RbIrS₂ (space group R3̄m) | PET-MAD-S 1.6+D3(BJ) (machine-learned potential) | volume 20.7 Å³/atom
Cs₂TlCl₅ (space group I4mm) | PET-OMAD-S (machine-learned potential) | volume 35.6 Å³/atom; vs experiment: Cs2TlCl5 (Pnma): volume 32.49 Å³/atom (diffraction)
rock salt NaF (space group Fm3̄m), +3% biaxial strain in the (111) plane | DFT-r2SCAN | volume 12.4 Å³/atom; vs experiment: unstrained NaF (Fm-3m): volume 12.44 Å³/atom (303 K, diffraction)
CuAu-ordered CuInS₂ | PET-OMat-S (machine-learned potential) | volume 21.7 Å³/atom; vs experiment: CuInS2 (I-42d): volume 21.04 Å³/atom (diffraction)
Sc8Zr2ZnHg (space group I4/mmm), +2% uniaxial strain along [110] | PET-OMAD-S (machine-learned potential) | volume 22.2 Å³/atom
Ti₆In₂P (space group P6̄2m) | DFT-r2SCAN | volume 17.6 Å³/atom
Nb₃MoRu₂ (space group P4/mmm) | SCAN | volume 16.1 Å³/atom
CrBr₂Cl (space group P1) | r2SCAN+rVV10 | volume 25.2 Å³/atom
Sc₃InN₄ (space group I4/mmm), -2% uniaxial strain along [001] | PET-OMAD-S (machine-learned potential) | volume 11.4 Å³/atom
AgNO₃ (space group R3c) | MS0 | volume 13.4 Å³/atom; vs experiment: AgNO3 (Pbca): volume 12.97 Å³/atom (diffraction)
W₂NiAl₃ (space group R3̄m), -4.5% uniaxial strain along [0001] | DFT-PBEsol | volume 13.2 Å³/atom
ZrTaTi2 (space group Fm-3m) | DFT-r2SCAN | volume 18.5 Å³/atom
Hg2SeTe (space group Pmmn) | DFT (LDA) | volume 24.5 Å³/atom
Ga₂Al₂As₃Sb (space group C2), -2% biaxial strain in the (001) plane | PET-OMAD-S+D3(BJ) (machine-learned potential) | volume 22.9 Å³/atom
D022 TiAl₃ (space group I4/mmm) | PET-OMAD-S (machine-learned potential) | volume 15.6 Å³/atom
Sc₃Ni (space group Immm) | HSE12s | volume 20.5 Å³/atom
YScCu₂Ga₂ (space group P3̄m1), at 3 GPa | r2SCAN+SOC | volume 17.2 Å³/atom
ZrNb3Al2C2 (space group P3m1) | DFT-r2SCAN | volume 15.2 Å³/atom
ilmenite-type MgGeO₃ (space group R3̄), -3% uniaxial strain along [0001] | WC | volume 9.8 Å³/atom; vs experiment: unstrained MgGeO3 (R-3): volume 9.67 Å³/atom (diffraction)
Pd₂PtTe₃Se₃ (space group R3) | DFT-r2SCAN | volume 22.8 Å³/atom
Pb₂InO₃F (space group P4/nmm) | vdW-DF3-opt1 | volume 15.9 Å³/atom
In₂Al₂N₃As (space group Pmm2) | DFT-r2SCAN | volume 15.3 Å³/atom
Zr₃CuAl₃Sn₂ (space group P6̄2m) | DFT-r2SCAN | volume 19.0 Å³/atom
TiNbSi₄ (space group F222) | DFT-r2SCAN | volume 14.3 Å³/atom